Calculated properties

When unstrained ZnBaBO3F (P-6) is measured, the volume is 13.59 Å³/atom (diffraction).
Q: What does r2SCAN+D3(BJ)-ATM give for ZnBaBO3F (P-6) (+3% biaxial strain in the (11-20) plane)?
A: The average volume per atom is 14 Å3/atom.

Q: What does PBEsol give for NbIrCo2 (P4/mmm) (-1.6% biaxial strain in the (110) plane)?
A: The average volume per atom is 12 Å3/atom.